Calculated properties

We ran PBE0@PBE on Li2AgSb [Cmcm] and found that its calculated maximum gap around the Fermi energy is 1.147 eV and its calculated energy gap between occupied and unoccupied states is 1.147 eV.
We ran HSE06@PBE on a neutral Ta-on-Li antisite in ferroelectric LiTaO3 [R3c] (40-atom cell) and found that its calculated maximum gap around the Fermi energy is 3.672 eV, its calculated energy gap between occupied and unoccupied states is 0.903 eV, its total spin magnetic moment of the cell is 2 μ_B and its maximum local spin moment is 0.687 μ_B. Experiment gives undoped LiTaO3 (R3c) a band gap of 4.7 eV.
When GeO8Si3 [P2/m, no. 10] is calculated with HSE06+D3(BJ), the calculated maximum gap around the Fermi energy is 6.117 eV and the calculated energy gap between occupied and unoccupied states is 6.117 eV.
We ran revPBE on 4H-SZn and found that its calculated maximum gap around the Fermi energy is 2.232 eV and its calculated energy gap between occupied and unoccupied states is 2.232 eV. In the lab, SZn (P63mc) shows a band gap of 3.85 eV (4H).
When neutral Ti_Zr in Ba2O6TiZr [Fm-3m, no. 225] (calculated in a cell of 40 atoms) is calculated with HSE06, the calculated maximum gap around the Fermi energy is 3.968 eV and the calculated energy gap between occupied and unoccupied states is 3.968 eV. Experimentally, undoped Ba2O6TiZr (alloy, Pm-3m) has a band gap of 3.3 eV (diffuse reflectance).
When neutral Al_In in Al2InN6Sc3 [P4mm, no. 99] (calculated in a cell of 48 atoms) is calculated with r2SCAN, the calculated maximum gap around the Fermi energy is 0.661 eV and the calculated energy gap between occupied and unoccupied states is 0.661 eV.
We ran rVV10 on I substituting for S (next to 3 W) in WMoS4 [P-6m2] (1 in 16) and found that its calculated maximum gap around the Fermi energy is 0.566 eV and its calculated energy gap between occupied and unoccupied states is 0.000 eV. Measurements on undoped WMoS4 (alloy, P63/mmc) find a band gap of 1.4 eV (photoluminescence at ambient conditions).
When rock-salt PbSe is calculated with HSE06, the calculated maximum gap around the Fermi energy is 0.939 eV and the calculated energy gap between occupied and unoccupied states is 0.939 eV. Experimentally, PbSe (Fm-3m) has a band gap of 0.26 eV (rocksalt, direct).
When B_Si (site 2 of 2) in N4Si2Sn [P21/m, no. 11] (1 of 8 replaced) is calculated with AM05 (remark: doubtful: the moment doesn't fit the electron count, so bands are partly filled on this k-mesh), the calculated maximum gap around the Fermi energy is 2.055 eV and the calculated energy gap between occupied and unoccupied states is 0.000 eV.
When P_Se (site 1 of 2) in Bi3SeTe2 [P3m1, no. 156] (1 of 6 replaced) is calculated with PBE+D3(BJ), the calculated maximum gap around the Fermi energy is 0.305 eV and the calculated energy gap between occupied and unoccupied states is 0.000 eV.
When Se substituting for N in willemite-II Si3N4 [I-43d] (1 in 16) is calculated with GFN1-xTB (tight binding), the calculated maximum gap around the Fermi energy is 2.427 eV and the calculated energy gap between occupied and unoccupied states is 0.000 eV. In experiments on undoped Si3N4 (γ, spinel, Fd-3m), the band gap is 5.05 eV.
When B2S2Te [I41md] is calculated with HSE03, the calculated maximum gap around the Fermi energy is 2.493 eV and the calculated energy gap between occupied and unoccupied states is 2.493 eV.
We ran PBE on neutral F_i in rhombohedral BiFeO3 (calculated in a cell of 30 atoms) (remark: doubtful) and found that its calculated maximum gap around the Fermi energy is 0.475 eV and its calculated energy gap between occupied and unoccupied states is 0.475 eV.
We ran HSE06@PBE on B2NP [R3m, no. 160] and found that its calculated maximum gap around the Fermi energy is 1.199 eV and its calculated energy gap between occupied and unoccupied states is 1.199 eV.
When GaIn3Se4 [Cm, no. 8] (biaxially strained by +1% in the (10-10) plane) is calculated with HSE03 (remark: doubtful: the step to a band edge, which was taken from another method's bands, may not hold here), the calculated maximum gap around the Fermi energy is 0.580 eV and the calculated energy gap between occupied and unoccupied states is 0.580 eV.
We ran RPBE on GaP and found that its calculated maximum gap around the Fermi energy is 1.731 eV and its calculated energy gap between occupied and unoccupied states is 1.731 eV. In the lab, it shows a band gap of 2.27 eV (zincblende, 300 K).